trigonal PbAs$_{2}$CSe$_{5}$ (P3m1, no. 156)
functional: HSE06@PBE
calculated direct gap E$_{g}$,dir: 0.344 eV

tetragonal BaSrTi$_{2}$O$_{6}$ (P4/mmm, no. 123), under 6 GPa pressure
functional: HSEsol
calculated direct gap E$_{g}$,dir: 3.282 eV
expt.: BaSrTi2O6 (alloy, Pm-3m): smallest direct gap = 3.96 eV (film, optical transmittance)

rock-salt CsI, (001) in-plane biaxial strain of +1.5%
functional: r²SCAN
calculated direct gap E$_{g}$,dir: 4.386 eV
expt.: unstrained CsI (Pm-3m): band gap = 6.4 eV

orthorhombic ZrSiO$_{4}$ (Cmmm, no. 65), under 12 GPa pressure
functional: HSEsol
calculated direct gap E$_{g}$,dir: 3.158 eV

In2Ga2SeTe3 (Fmm2), +3% biaxial strain in the (100) plane, other dimensions held
functional: r²SCAN
calculated direct gap E$_{g}$,dir: 0.915 eV

orthorhombic HgAsNI$_{2}$ (Amm2, no. 38), under 6 GPa pressure
functional: vdW-DF-cx
calculated direct gap E$_{g}$,dir: 0.840 eV

tetragonal HfZrO$_{4}$ (P$\bar{4}$m2, no. 115), uniaxial strain ∥ [110]: +1%
functional: GW (G0W0@PBE)
calculated direct gap E$_{g}$,dir: 5.914 eV

B1 MgO, +3% equibiaxial strain in (111), other strain components zero
functional: GW (G0W0@PBE)
calculated direct gap E$_{g}$,dir: 6.347 eV
expt.: unstrained MgO (magnesia, Fm-3m): band gap = 7.8 eV

HfO2 (P42/nmc), +3% uniaxial strain along [100], other dimensions held
functional: GW (G0W0@LDA)
calculated direct gap E$_{g}$,dir: 6.372 eV
expt.: unstrained HfO2 (phase not stated): smallest direct gap = 5.9 eV

tetragonal PbTi$_{2}$SnO$_{6}$ (P4/mmm, no. 123)
functional: r²SCAN+rVV10
calculated direct gap E$_{g}$,dir: 1.249 eV

SnSi3O8 (P2/m)
functional: GGA-PBEsol
calculated direct gap E$_{g}$,dir: 2.982 eV

rhombohedral Al$_{2}$SeS (R3m, no. 160)
functional: PBE+D3(BJ)
calculated direct gap E$_{g}$,dir: 2.415 eV

tetragonal CdInGaSe$_{4}$ (I$\bar{4}$, no. 82), (110) in-plane biaxial strain of -3%
functional: HSE06@PBE
calculated direct gap E$_{g}$,dir: 1.827 eV

W3MoO12 (Pmm2)
functional: r²SCAN
calculated direct gap E$_{g}$,dir: 0.686 eV

β-Si$_{3}$N$_{4}$
functional: GGA-PBEsol
calculated direct gap E$_{g}$,dir: 4.380 eV
expt.: Si3N4 (γ, spinel, Fd-3m): band gap = 5.05 eV

BaSrHf2O6 (P4/mmm), -2% biaxial strain in the (001) plane
functional: revTPSS
calculated direct gap E$_{g}$,dir: 3.904 eV

rhombohedral SnCdTe$_{2}$ (R3m, no. 160), +4.5% shear, axes [1$\bar{1}$00] and [11$\bar{2}$0]
functional: HSE06@PBE
remark: doubtful: the step to a band edge, which was taken from another method's bands, may not hold here
calculated direct gap E$_{g}$,dir: 0.470 eV

trigonal SnTiS$_{4}$ (P$\bar{3}$m1, no. 164)
functional: GW (G0W0@PBE)
calculated direct gap E$_{g}$,dir: 1.602 eV

monoclinic LaYNb$_{2}$O$_{8}$ (C2, no. 5)
functional: HSE06@PBE
calculated direct gap E$_{g}$,dir: 5.764 eV

Mo$_{2}$S$_{3}$Se, 2D sheet
functional: HSE06@PBE
calculated direct gap E$_{g}$,dir: 2.259 eV

rock-salt ZnO (Fm$\bar{3}$m, no. 225)
functional: GW (G0W0@PBE)
calculated direct gap E$_{g}$,dir: 3.262 eV
expt.: ZnO (P63mc): band gap = 3.44 eV

monoclinic LaTa$_{3}$O$_{9}$ (C2/m, no. 12), uniaxial strain ∥ [010]: +2%
functional: rev-vdW-DF2
calculated direct gap E$_{g}$,dir: 2.430 eV

monoclinic SnGeSiS$_{6}$ (Cc, no. 9)
functional: GGA-PBEsol
calculated direct gap E$_{g}$,dir: 1.883 eV

rhombohedral PbAl$_{2}$ZrO$_{6}$ (R32, no. 155)
functional: r²SCAN
calculated direct gap E$_{g}$,dir: 3.073 eV